Calculated properties

crystal	space group	case	theory	result	lab value
SiO2	Fd-3m	-1.2% uniaxial strain along [111]	non-SCC DFTB (tight binding)	average volume per atom 16.1 Å³ per atom	unstrained SiO2 (Fd-3m): volume = 15.04 Å³/atom (diffraction)
L12 ScPt3	Pm-3m	-	DFT (PBEsol)	C44 135.2 GPa; ν_H 0.298; isotropic aggregate V_P 4.687 km s⁻¹; polycrystalline shear wave velocity 2.516 km s⁻¹; Debye temperature from elastic constants 336.1 K	-